DFT results

formula & space group & system & method & remark & result & observed \\
\hline
Sr$_2$SnO$_4$ & #138 & Ir-for-Sn substitution (IrSn), 1 in 4 & LDA & doubtful & computed maximum gap around the Fermi energy 0.902 eV & undoped Sr2SnO4 (Cmce): optical gap = 4.6 eV (roughly, at an unstated temperature, by optical absorption) \\
ordered Si$_{0.5}$Ge$_{0.25}$Sn$_{0.25}$ & #25 & Bi-for-Sn substitution (BiSn) (next to 2 Ge and 2 Sn), 1 in 8 & r2SCAN & - & density of states within about 0.4 eV of the Fermi energy 0.171 states/eV per atom & - \\
(100) LaZnAl surface & #12 & 7.6 Å film & HSE06 & - & computed VBM–CBM gap 0.00 eV & - \\
CoSn2 & I4/mcm & Sb substituting for Sn, 25% Sb & r2SCAN & - & density of states within about 0.4 eV of the Fermi energy 0.514 states/eV per atom & - \\
Sc6O5 & C2/m & neutral Sc vacancy (site 1 of 2), 33-atom cell & r2SCAN & - & mean radial displacement of the defect's first coordination shell (positive outward) 0.102 Å; greatest distance moved by any host atom 0.121 Å & - \\
In3Al4AsSb6 & Cm & Sn substituting for Al (site 3 of 4), 1 in 12 & r2SCAN & - & computed HOMO-LUMO energy gap ΔE$_{HL}$ 0.000 eV & - \\
Ga$_2$Sc$_3$AlN$_4$P$_2$ & #8 & - & PBEsol & - & volume per atom 15.5 Å³/atom & - \\
MgZn$_6$O$_7$ & #160 & Al-for-Zn substitution (AlZn) (site 2 of 6), 4.17% Al & HSE06 & doubtful & computed maximum gap around the Fermi energy 1.874 eV & - \\
Ga4AlSb5 & I-4 & - & PBEsol & - & computed VBM–CBM gap 0.30 eV & Al0.2Ga0.8Sb (alloy, F-43m): band gap = 0.94 eV (300 K, cast ingot, p-type 8.6e17 to 2.8e18 cm-3, optical) \\
BeCdZn$_2$S$_4$ & #8 & Cl-for-S substitution (ClS) (site 1 of 8), 1 in 16 & PBEsol & doubtful: the moment doesn't fit the electron count, so bands are partly filled on this k-mesh & total spin magnetic moment of the cell 0.556 μB; largest local magnetic moment (spin contribution) 0.054 μB & - \\
TaVPd$_6$ & #123 & Ti-for-vanadium substitution ($\mathrm{Ti_{V}}$), 1 in 4 & PBEsol & - & density of states within about 0.4 eV of the Fermi energy 0.753 states/eV per atom; total spin magnetic moment of the cell 7.827 μB; largest local magnetic moment (spin contribution) 2.148 μB & - \\
(001) GdInO$_3$ surface & #62 & 8.3 Å film & PBEsol & - & mean NN distance 2.147 Å; film thickness measured between the outermost atomic centers 7.190 Å; shortest nearest-neighbor distance 2.085 Å & - \\